Calculated properties

tetragonal Ag1 Au2 In2 Sn1 (P$\bar{4}$m2) | DFT (r2SCAN) | lattice constant a: 4.642 Å | lattice constant c: 6.441 Å
orthorhombic Au5 Fe1 Pd6 (Cmmm) | DFT (PBEsol) | lattice constant a: 3.995 Å | lattice constant b: 11.95 Å | lattice constant c: 7.724 Å | density: 15.13 g/cm³ | mean distance to the nearest neighbour: 2.730 Å | shortest distance between two atoms: 2.697 Å
tetragonal ordered InAs$_{0.75}$Sb$_{0.25}$ (I$\bar{4}$2m), substitutional silicon impurity at the arsenic site (site 2 of 2), 1 in 12 | DFT (r2SCAN) | lattice constant a: 6.200 Å | lattice constant c: 12.49 Å | mean distance from the doped site to its 4 nearest neighbours: 2.589 Å | change in volume per atom: -0.384 %
monoclinic Ga1 Sn1 Te1 (C2/m) | rVV10 | lattice constant a: 7.595 Å | lattice constant b: 4.398 Å | lattice constant c: 12.38 Å | density: 5.184 g/cm³ | mean distance to the nearest neighbour: 2.718 Å | mean distance from Ga to its 4 nearest neighbours: 2.767 Å
tetragonal Fe1 Ni1 Pt2 (P4/mmm), substitutional cobalt impurity at the iron site, 25% Co | DFT (PBEsol) | lattice constant a: 3.811 Å | lattice constant c: 3.615 Å | mean distance from the doped site to its 12 nearest neighbours: 2.645 Å | change in volume per atom: -0.594 %
tetragonal Au8 Sn1 (I4/mmm), substitutional bismuth impurity at the tin site, 1 in 8 | DFT (r2SCAN) | lattice constant a: 8.935 Å | lattice constant c: 4.104 Å | mean distance from the doped site to its 12 nearest neighbours: 3.034 Å | change in volume per atom: 0.506 %
orthorhombic Bi2 Se2 Te1 (Immm) | hybrid DFT (HSE06) | lattice constant a: 4.283 Å | lattice constant b: 5.811 Å | lattice constant c: 13.88 Å | density: 6.764 g/cm³ | mean distance to the nearest neighbour: 2.952 Å | shortest distance between two atoms: 2.912 Å; vs lab value: Bi2 Se2 Te1 (skippenite, R-3m): density = 7.94 g/cm³ (calculated from X-ray cell)
hexagonal ordered Ta$_{0.5}$Nb$_{0.5}$C (P$\bar{6}$m2), substitutional chromium impurity at the niobium site, 1 in 8 | DFT (r2SCAN) | lattice constant a: 3.688 Å | lattice constant c: 4.408 Å | mean distance from the doped site to its 5 nearest neighbours: 2.133 Å | change in volume per atom: -0.856 %
ZrTi2PdO (I4/mcm) | DFT (r2SCAN) | lattice constant a: 5.626 Å | lattice constant c: 9.267 Å
wurtzite InAs (P63mc), Zn substituting for In, 1 in 24 | DFT (r2SCAN) | lattice constant a: 4.292 Å | lattice constant c: 7.062 Å | mean distance from the doped site to its 4 nearest neighbours: 2.482 Å | change in volume per atom: -1.072 %
rhombohedral C5 Hf2 W1 Zr2 (R3m), substitutional molybdenum impurity at the hafnium site (site 2 of 2), 1 in 6 | DFT (r2SCAN) | lattice constant a: 3.238 Å | lattice constant c: 39.77 Å | mean distance from the doped site to its 6 nearest neighbours: 2.255 Å | change in volume per atom: -1.341 %
triclinic Mg2 Sn4 Sr1 (P$\bar{1}$), substitutional gallium impurity at the tin site (site 4 of 4), 1 in 16 | DFT (r2SCAN) | lattice constant a: 6.533 Å | lattice constant b: 6.747 Å | lattice constant c: 9.206 Å | mean distance from the doped site to its 12 nearest neighbours: 3.290 Å | change in volume per atom: -1.418 %
cubic CaSiO3 perovskite (Pm-3m), Rh substituting for Si, 1 in 8 | DFT (r2SCAN) | lattice constant a: 3.614 Å | mean distance from the doped site to its 6 nearest neighbours: 1.922 Å | change in volume per atom: 3.685 %
Ga6P2As3Sb (Pm) | DFT (r2SCAN) | lattice constant a: 6.954 Å | lattice constant b: 4.012 Å | lattice constant c: 9.808 Å
tetragonal Ag4 Cu1 In1 (P4/mmm), substitutional gold impurity at the silver site (13-fold site), 1 in 16 | DFT (r2SCAN) | lattice constant a: 2.982 Å | lattice constant c: 11.62 Å | mean distance from the doped site to its 13 nearest neighbours: 2.878 Å | change in volume per atom: 0.049 %
L12 PdCu$_3$, substitutional molybdenum impurity at the palladium site, 1 in 8 | DFT (r2SCAN) | lattice constant a: 3.676 Å | mean distance from the doped site to its 12 nearest neighbours: 2.595 Å | change in volume per atom: 0.348 %
D022 VPt3 (I4/mmm), Sn substituting for V, 1 in 9 | DFT (r2SCAN) | lattice constant a: 3.882 Å | lattice constant c: 7.913 Å | mean distance from the doped site to its 12 nearest neighbours: 2.822 Å | change in volume per atom: 1.169 %
TiHf4NbC6 (P3m1), N substituting for C (site 1 of 6), 1 in 24 | DFT (r2SCAN) | lattice constant a: 3.227 Å | lattice constant c: 15.78 Å | mean distance from the doped site to its 6 nearest neighbours: 2.308 Å | change in volume per atom: -0.285 %
trigonal N3 Ti1 V1 Zr1 (P3m1), substitutional carbon impurity at the nitrogen site (next to 3 V and 3 Zr), 16.7% C | DFT (r2SCAN) | lattice constant a: 3.078 Å | lattice constant c: 7.448 Å | mean distance from the doped site to its 6 nearest neighbours: 2.163 Å | change in volume per atom: 1.079 %
tetragonal Ag$_4$SiO$_4$ (silver orthosilicate) (P4$_2$/n) | hybrid DFT (HSE06) | lattice constant a: 7.372 Å | lattice constant c: 5.025 Å | density: 6.367 g/cm³ | mean distance to the nearest neighbour: 1.855 Å | shortest distance between two atoms: 1.638 Å; vs lab value: a = 7.317, c = 4.96 Å (diffraction)
tetragonal Al1 Cl2 F2 Rb1 (P4/mmm) | DFT (r2SCAN) | lattice constant a: 3.694 Å | lattice constant c: 8.399 Å | density: 3.207 g/cm³ | mean distance to the nearest neighbour: 2.228 Å | mean distance from Al to its 4 nearest neighbours: 1.847 Å
TiS3 (P21/m), Rh substituting for Ti, 1 in 8 | r²SCAN+D3(BJ) | lattice constant a: 5.011 Å | lattice constant b: 3.375 Å | lattice constant c: 8.858 Å | mean distance from the doped site to its 8 nearest neighbours: 2.617 Å | change in volume per atom: 1.121 %
orthorhombic ordered FeGa$_{0.25}$Al$_{0.75}$ (Pmmm), substitutional zinc impurity at the iron site (next to 6 Al and 2 Ga), 12.5% Zn | DFT (PBEsol) | lattice constant a: 2.890 Å | lattice constant b: 4.036 Å | lattice constant c: 8.078 Å | mean distance from the doped site to its 8 nearest neighbours: 2.534 Å | change in volume per atom: 2.109 %
CsSnSb (P3m1), Bi substituting for Sb, 1 in 9 | DFT (r2SCAN) | lattice constant a: 4.556 Å | lattice constant c: 7.035 Å | mean distance from the doped site to its 3 nearest neighbours: 3.018 Å | change in volume per atom: 0.506 %
orthorhombic Fe4 Li1 P4 U1 (Cmmm), substitutional sulfur impurity at the phosphorus site (site 1 of 2), 25% S | DFT (r2SCAN) | lattice constant a: 5.297 Å | lattice constant b: 9.205 Å | lattice constant c: 5.305 Å | mean distance from the doped site to its 5 nearest neighbours: 2.217 Å | change in volume per atom: 0.203 %
orthorhombic Al4 Cu1 Ni3 (Pmmm), substitutional germanium impurity at the aluminum site (next to 8 Ni), 1 in 16 | DFT (r2SCAN) | lattice constant a: 2.890 Å | lattice constant b: 4.077 Å | lattice constant c: 8.157 Å | mean distance from the doped site to its 8 nearest neighbours: 2.470 Å | change in volume per atom: 0.134 %
triclinic In7 P5 Sb2 (P1), substitutional tin impurity at the indium site (site 1 of 7), 1 in 14 | DFT (r2SCAN) | lattice constant a: 4.338 Å | lattice constant b: 7.445 Å | lattice constant c: 12.95 Å | mean distance from the doped site to its 4 nearest neighbours: 2.732 Å | change in volume per atom: 0.994 %
chalcopyrite CuBSe$_2$ | DFT (r2SCAN) | lattice constant a: 5.289 Å | lattice constant c: 9.670 Å | density: 5.703 g/cm³ | mean distance to the nearest neighbour: 2.163 Å | mean distance from Cu to its 4 nearest neighbours: 2.381 Å
trigonal ordered Ga$_{0.5}$Al$_{0.5}$BN$_2$ (P3m1), substitutional germanium impurity at the gallium site (site 1 of 2), 12.5% Ge | DFT (r2SCAN) | lattice constant a: 2.856 Å | lattice constant c: 19.05 Å | mean distance from the doped site to its 4 nearest neighbours: 1.915 Å | change in volume per atom: 0.328 %
Ce1 Sb1 Te1, (001) thin film, about 9 Å thick | DFT (PBEsol) | lattice constant a: 4.317 Å | mean distance to the nearest neighbour: 3.146 Å | height between the outermost atoms: 6.775 Å
orthorhombic ordered Ga$_{0.2}$Al$_{0.8}$P$_{0.4}$Sb$_{0.6}$ (Imm2) | DFT (r2SCAN) | lattice constant a: 4.158 Å | lattice constant b: 20.80 Å | lattice constant c: 5.880 Å
Ag3In (C2/m) | DFT (r2SCAN) | lattice constant a: 5.909 Å | lattice constant b: 5.913 Å | lattice constant c: 8.892 Å